Computed values

compound & symmetry & case & functional & remark & result & lab value \\
\hline
ordered Ba0.5Sr0.5Ge2As2 & P2/m & - & r²SCAN+rVV10 & without LO-TO splitting & top zone-centre optical mode 220 1/cm & - \\
Nb5CN4 & P-6m2 & - & GGA-PBEsol & - & E_form -1.13 eV per atom & - \\
InAl3NAs3 & P3m1 & - & LDA & - & V/N 20.3 Å3/atom & - \\
Hf5Pt3 & P-4m2 & +3% uniaxial strain along [001] & GGA-PBEsol & without LO-TO splitting & top zone-centre optical mode 236 1/cm & - \\
Cu2HgSnTe4 & I-42m & - & LDA & - & lowest ω_opt(Γ) (< 0 if imaginary) 39.25 1/cm & - \\
Ta5Fe & P4/mmm & +2.4% biaxial strain in the (100) plane & r²SCAN+rVV10 & - & density of states N(E) averaged over approximately E_F ± 0.2 eV 0.880 states/eV per atom; electron spin polarization in an energy window around E_F 8.00 %; maximum local spin moment 1.723 μB; energy relative to the unstrained structure 15.42 meV/atom; mean biaxial stress (tension positive) 5.790 GPa & - \\
InP & P42/mnm & - & QSGW & - & computed bandgap energy 1.49 eV & InP (F-43m): band gap = 1.35 eV (300 K) \\
LaScAuSi2 & I-4m2 & - & LDA & doubtful: it includes the strain energy of another functional's geometry & E_form -0.82 eV per atom & - \\
Hf3Si & I4/mmm & - & r²SCAN & - & theoretical density 11.96 g/cm³; nearest-neighbor distance averaged over all atoms 2.924 Å; unit cell dimension a 4.135 Å; cell parameter along the c axis 9.155 Å; average Hf-site bond length (12 nearest neighbors) 3.031 Å & - \\
ε-InSe & - & - & MGGAC & - & computed E_g^dir 1.613 eV & band gap = 1.31 eV (4 K, near-band-edge photoluminescence peak) \\
VSnS3Se & P3m1 & - & rVV10+SOC & - & computed bandgap energy 0.00 eV & - \\
La2Rh4NiPdB2 & I4/mmm & - & GGA-PBEsol & - & density of states N(E) averaged over approximately E_F ± 0.2 eV 0.159 states/eV per atom & - \\
ZrTiSi & I4/mmm & +1.2% biaxial strain in the (001) plane & WC & - & density of states N(E) averaged over approximately E_F ± 0.2 eV 1.024 states/eV per atom & - \\
Ac2O3 & P-3m1 & at 4 GPa & rMGGAC & - & computed E_g^dir 4.469 eV & - \\
YScGa2N4 & C2/m & - & r²SCAN+D3(BJ)-ATM & - & computed E_g^dir 2.151 eV & - \\
ordered In0.2Ga0.4Al0.4P & I-4m2 & - & GGA-PBEsol & - & E_form -0.42 eV per atom & - \\
LuBiO3 & R-3 & at 4 GPa & HSE & - & computed bandgap energy 3.62 eV & - \\
KNaAsH & P3m1 & - & r²SCAN & - & electron effective mass 0.25 m_0 & - \\
CsAg2CeCl6 & R3 & - & GGA-PBEsol & - & Voigt–Reuss–Hill shear modulus 5.73 GPa; Hill-averaged Young's modulus 16.08 GPa; elastic tensor component C11 36.49 GPa; elastic tensor component C12 24.46 GPa; elastic tensor component C13 22.99 GPa; elastic tensor component C33 34.81 GPa & - \\
CrAlS3 & Cmc21 & - & LDA & - & maximum local spin moment 2.695 μB; harmonic average of the effective mass of holes over crystal directions 1.564 m_0 & - \\
Y2Ni2Te & P-6m2 & - & r²SCAN+rVV10 & - & density of states N(E) averaged over approximately E_F ± 0.2 eV 1.094 states/eV per atom & - \\
CaPtGeSi2 & I4mm & on the lattice of CaNiGeSi2 & HSE & - & lowest ω_opt(Γ) (< 0 if imaginary) 106.4 1/cm & - \\
HfRuRhGa & F-43m & +4.5% biaxial strain in the (001) plane & N12 & - & lowest ω_opt(Γ) (< 0 if imaginary) 137.3 1/cm & - \\
Ti3Mo2 & R-3m & - & MACE-MPA-0 (machine-learned potential) & without LO-TO splitting & top zone-centre optical mode 224 1/cm & - \\